MgCdSe2 [P3m1] | LDA | volume: 26.4 Å³ per atom
Sc2InN3 [I4/mmm, #139] | GGA-PBEsol | volume: 11.7 Å³ per atom
W3Mo [P4/mmm, #123] | r²SCAN | volume: 15.8 Å³ per atom
wurtzite zinc oxide [P6_3mc, #186] | PET-OMAD-S+D3(BJ) (machine-learned potential) | volume: 11.6 Å³ per atom; vs measured: volume = 11.90 Å³/atom (298 K, diffraction)